Computed values

When MnCo$_{5}$Ga$_{2}$ (space group No. 139) is calculated with DFT-PBEsol, the transverse elastic wave velocity in the polycrystal is 3.074 km/s and the Debye temperature from elastic constants is 457.5 K.
When As substituting for C in Al4CO4 (space group Cmc21) (1 in 6) is calculated with DFT-HSE06, the theoretical widest band gap in the vicinity of the Fermi level is 4.708 eV and the theoretical HOMO-LUMO energy gap ΔE$_{HL}$ is 0.000 eV.
We ran PET-MAD-S 1.6 (machine-learned potential) on the (110) facet of Sc$_{2}$RuIr (space group No. 225) (9.0 Å film) and found that its surface energy per unit area is 2.28 J m-2.
We ran DFT-HSE06 on the Ge$_{Si}$ defect (site 4 of 4) in Co$_{5}$Ni$_{3}$Si$_{4}$ (space group No. 6) (1 in 8) and found that its electronic density of states near the Fermi level (within about 0.4 eV) is 0.368 states/eV per atom.
When the Ba$_{Ca}$ defect in CaCu$_{3}$O$_{4}$ (space group No. 65) (1 in 4) is calculated with r2SCAN+D3(BJ), the total magnetic moment per cell is 4 μ_B and the largest atomic spin magnetic moment is 0.574 μ_B.
Measurements on CsZn4P3 (P4/mmm) find a = 4.085, c = 10.333 Å (200 K, diffraction). When the cesium zinc phosphide CsZn4P3 (space group P4/mmm, no. 123) is calculated with DFT-r2SCAN, the cell length a is 4.060 Å and the unit cell dimension c is 10.41 Å.
We ran DFT-r2SCAN on a neutral O vacancy (next to 1 Ir and 1 W) in IrWO5 (space group Amm2) (28-atom cell) and found that its mean radial shift ⟨Δr⟩ of the defect's first neighbours (negative if inward) is 0.362 Å and its displacement d$_{max}$ of the most displaced host atom is 0.829 Å.
When the P$_{Se}$ defect in MgAl$_{2}$Se$_{4}$ (space group No. 121) (1 in 20) is calculated with DFT-PBEsol, the total magnetic moment per cell is 1 μ_B and the largest atomic spin magnetic moment is 0.381 μ_B.
When the Ti$_{Al}$ (q = 0) defect in Ti$_{7}$Al$_{6}$ (space group No. 166) (52-atom cell) is calculated with DFT-r2SCAN, the mean radial shift ⟨Δr⟩ of the defect's first neighbours (negative if inward) is -0.003 Å and the displacement d$_{max}$ of the most displaced host atom is 0.063 Å.
We ran DFT-r2SCAN on the V$_{Cu}$ (q = 0) defect in SrRuCuO$_{5}$ (space group No. 15) (32-atom cell) and found that its mean radial shift ⟨Δr⟩ of the defect's first neighbours (negative if inward) is 0.075 Å and its displacement d$_{max}$ of the most displaced host atom is 0.424 Å.
We ran WC on the Ta$_{Pt}$ defect in Cu3Au-type PtCu$_{3}$ (1 in 8) and found that its electronic density of states near the Fermi level (within about 0.4 eV) is 0.447 states/eV per atom.
We ran PET-OMAD-S (machine-learned potential) on La4Au2Ag3 (space group P-3m1) and found that its heat of formation is -0.57 eV atom⁻¹.
We ran DFT-r2SCAN on Ga2NP (space group Cm) and found that its heat of formation is -0.33 eV atom⁻¹.
We ran DFT-HSE06 on the (110) surface of Sr2Ca2Mg (space group I4/mmm) (5.9 Å film) and found that its theoretical band-gap energy is 0.00 eV.
We ran HSE12s on the (010) facet of InGaNAs (space group No. 8) (7.4 Å film) and found that its theoretical band-gap energy is 0.55 eV.
When the (001) facet of thallous triiodide (space group No. 62) (9.6 Å film) is calculated with DFT-HSE06, the conduction band minimum below the vacuum level is 4.05 eV.
When CaSn4Se6 (space group Cmm2) is calculated with rMS-RPBEl, the electronic density of states near the Fermi level (within about 0.4 eV) is 0.391 states/eV per atom.
We ran CHGNet 0.3.0 (machine-learned potential) on the (101) facet of V$_{4}$MoPt$_{5}$ (space group No. 123) (10.6 Å film) and found that its surface energy per unit area is 1.34 J m-2.
When the (10$\bar{1}$1) facet of TaNb$_{6}$Co$_{6}$ (space group No. 166) (12.6 Å film) is calculated with DFT-HSE06 (remark: doubtful: it includes the strain energy of another functional's geometry), the surface energy per unit area is 3.07 J m-2.
We ran DFT-HSE06 on Co substituting for Si in B20 NiSi (space group P213) (1 in 16) and found that its electronic density of states near the Fermi level (within about 0.4 eV) is 0.229 states/eV per atom.
When the (110) facet of Ca$_{3}$Zn$_{2}$Si$_{4}$ (space group No. 12) (7.7 Å film) is calculated with HISS, the vacuum work function is 3.57 eV.
We ran DFT-PBEsol on the P$_{S}$ defect (site 2 of 2) in Sc$_{6}$Se$_{2}$S$_{3}$ (space group No. 12) (1 in 9) and found that its substitutional energy is 0.62 eV.
We ran DFT-PBEsol on BaPdNiGa (space group No. 160) and found that its Debye temperature from elastic constants is 215.4 K.
When LiTlSe$_{2}$ (space group No. 122) is calculated with DFT-PBEsol, the theoretical widest band gap in the vicinity of the Fermi level is 0.844 eV and the theoretical HOMO-LUMO energy gap ΔE$_{HL}$ is 0.844 eV.
When the (101) surface of HfNb2Si2 (space group P4/mbm) (10.8 Å film) is calculated with DFT-PBEsol, the surface energy per unit area is 2.83 J m-2.
We ran DFT-PBEsol on the Co$_{Cu}$ defect in Pd$_{2}$CuIn (space group No. 123) (1 in 8) and found that its total magnetic moment per cell is 1.768 μ_B and its largest atomic spin magnetic moment is 1.693 μ_B.
We ran DFT-r2SCAN on the As$_{Zn}$ defect in chalcopyrite zinc tin diphosphide (1 in 8) and found that its substitutional energy is 3.34 eV.
We ran HISS on the (010) facet of Ca$_{3}$Zn$_{2}$Ge$_{4}$ (space group No. 12) (8.4 Å film) (remark: doubtful: it includes the strain energy of another functional's geometry) and found that its surface energy per unit area is 0.84 J m-2.
We ran DFT-HSE06 on the (010) facet of CdSiN$_{2}$ (space group No. 33) (16.7 Å film) and found that its theoretical band-gap energy is 2.68 eV.
We ran DFT-r2SCAN on a (100) film of PdZrAs2 (about 8 Å thick (on the ordered crystal's own axes), with Zn for the outermost Pd) and found that its electronic density of states near the Fermi level (within about 0.2 eV) is 0.487 states/eV per atom.
When Ga$_{2}$AlN$_{2}$As (space group No. 44) is calculated with DFT-PBEsol, the electronic density of states near the Fermi level (within about 0.4 eV) is 0.115 states/eV per atom.
When the Pd$_{Au}$ defect in AuCuAl (space group No. 40) (1 in 12) is calculated with DFT-HSE06, the substitutional energy is -0.95 eV.